Simulation summary

- Pt: MEAM (force field) volume 15 Å³/atom; vs observed: volume = 15.08 Å³/atom (diffraction)
- Ga₃Ni₂ (P3̄m1): PBEsol (remark: doubtful: it includes the strain energy of another functional's geometry) formation energy from the elements -0.4 eV per atom
- MoMnP2 (P-3m1), on the lattice of CrMnP2: SCAN total magnetic moment per atom 0.4 μB per atom
- CuBiSCl2 (Cmcm), -2% uniaxial strain along [100]: LDA theoretical Eg (direct) 0.612 eV; vs observed: unstrained CuBiSCl2 (orthorhombic Cmcm): band gap = 1.25 eV (powder, UV-vis-NIR diffuse reflectance)
- MgHgTe2 (P4/mmm): PBEsol+D3(BJ) theoretical band gap 0.0 eV
- Pr₂SnAu₂ (P4/mbm): PBEsol mass density 10.85 g cm⁻³, nearest-neighbor distance averaged over all atoms 2.934 angstrom, length of lattice vector a 7.963 angstrom, c-axis lattice parameter 3.835 angstrom, average distance from the Au site to its first coordination shell 2.806 angstrom
- MnCu₃ (Cmmm): TPSS (remark: not the ground state; doubtful: it includes the strain energy of another functional's geometry) formation energy from the elements 0.1 eV per atom
- Sr₃TeO₆ (R3̄): PBE electron band mass 0.47 m_0